First-principles data

| Crystal | Space group | System | Theory | Remark | Calculated band gap E_g [eV] | observed |
|---|---|---|---|---|---|---|
| W4TaN5 | I4/m, tetragonal | at a pressure of 3 GPa | vdW-DF2 | - | 0.0 | - |
| BiScSTe2 | - | freestanding sheet, in-plane ε_xx = ε_yy = +1% | HSE06 | - | 1.4 | - |
| Ni3Pd3Sb2 | I-4m2 | - | revTPSS | - | 0.0 | - |
| alpha-quartz-type FePO4 | P3121 | - | revTPSS | not the ground state | 1.5 | - |
| SnSe2 | P-3m1 | on the lattice of SnS2 | LDA | - | 0.0 | unstrained SnSe2 (P-3m1): band gap = 1.02 eV |
| CdHg3Te4 | P-43m, cubic | - | LDA | - | 0.0 | - |
| RbNiCl3 | P63/mmc | -2.25% biaxial strain in the (0001) plane | rev-vdW-DF2+U | - | 3.0 | - |
| orthorhombic GeS | Pnma, orthorhombic | under biaxial strain of +3% in the (100) plane, other dimensions fixed | PBEsol | - | 1.3 | unstrained GeS (Pnma): band gap = 1.65 eV |
| TiSi2O6 | C222, orthorhombic | - | vdW-DF2 | - | 4.2 | - |
| PbHfMoO6 | F-43m, cubic | constrained to the BaHfMoO6 lattice | PBEsol | - | 1.3 | - |
| SnSb | P4/mmm | +0.75% uniaxial strain along [110] | PBE | - | 0.0 | unstrained SnSb (alloy, R-3m): band gap = 0 eV (metallic, no gap) |
| Cd4S3Se | Pm, monoclinic | - | HSE06@PBE | - | 1.8 | - |
| TiSSe | - | freestanding sheet, constrained to the MoSSe lattice | HSE06 | - | 0.0 | - |
| GaAlNP | R3m | at 10 GPa | PBE | - | 0.0 | - |
| W3Mo5N8 | P-6m2 | -2.25% biaxial strain in the (0001) plane | PBEsol | - | 0.0 | - |
| TaSi | P63/mmc, hexagonal | - | r2SCAN | - | 0.0 | - |
| β-PbF2 | - | biaxially strained by -1.5% in the (111) plane | GW (G0W0 from PBE) | - | 6.2 | unstrained PbF2 (CaF2 type, Fm-3m): band gap = 5.0 eV (approximate) |
| B20 NiSi | P213, cubic | uniaxially strained by +1% along [001] | r2SCAN | - | 0.0 | unstrained NiSi (Pnma): band gap = 0 eV (a metal, no gap) |
| thortveitite-type In2Ge2O7 | C2/m, monoclinic | at a pressure of 6 GPa | HSE06@PBE | - | 3.7 | In2Ge2O7 (C2/m) at ambient pressure: band gap = 4.43 eV |
| Ta2O5 | Cmmm | - | PBEsol | - | 2.1 | Ta2O5 (Amm2): band gap = 4.0 eV (powder, diffuse reflectance) |
| In3P2Sb | P3m1, trigonal | - | r2SCAN+D3(BJ) | - | 0.0 | - |
| AlInN2 | R3m, rhombohedral | biaxially strained by +2% in the (0001) plane | PBE | - | 0.8 | Al0.5In0.5N (alloy, wurtzite, P63mc): optical gap = 2.56 eV (film, sputtered on sapphire, degenerate n-type 10^20-10^21 cm-3, Burstein-Moss shifted) |
| KNbO3 | P4mm, tetragonal | under biaxial strain of +2.25% in the (001) plane, other dimensions fixed | GW (G0W0 from PBE) | - | 2.5 | - |
| VHfCN | R3m, rhombohedral | - | WC | - | 0.0 | - |